Calculated properties

Task: estimate the DFT (r2SCAN) result for Fe5Ni (Cmmm).
Answer: average volume per atom 12 Å³ per atom

Task: estimate the DFT (r2SCAN) result for La6Rh3Pd (P21/m).
Answer: average volume per atom 29 Å³ per atom

Task: estimate the r²SCAN+rVV10 result for Hg3In4S (Cmmm).
Answer: average volume per atom 25 Å³ per atom

Q: What does vdW-DF-cx give for Ca3ZnAl (Cmcm)?
A: The average volume per atom is 29 Å³ per atom.

Q: What does DFT (r2SCAN) give for RhSbTe (P213)?
A: The average volume per atom is 22 Å³ per atom.

Task: estimate the DFT (r2SCAN) result for Ca2Pt2Ag (Immm).
Answer: average volume per atom 22 Å³ per atom

Q: What does DFT (r2SCAN) give for Y2MnO4(AsO4) (I-4m2)?
A: The average volume per atom is 13 Å³ per atom.

Task: estimate the hybrid DFT (HSE06) result for YAlCO (R-3m).
Answer: average volume per atom 13 Å³ per atom

Task: estimate the r²SCAN+U result for ordered Ba0.5Sr0.5Fe2O4 (P-31m).
Answer: average volume per atom 15 Å³ per atom
In the lab, it shows a volume of 14.62 Å³/atom (diffraction).

Task: estimate the DFT (r2SCAN) result for Y2CdN (Cmcm).
Answer: average volume per atom 20 Å³ per atom

Task: estimate the r²SCAN+rVV10 result for Cu2CdSiSeS3 (Cm).
Answer: average volume per atom 20 Å³ per atom

Task: estimate the DFT (r2SCAN) result for Ba2Zr3S8 (C2/m).
Answer: average volume per atom 28 Å³ per atom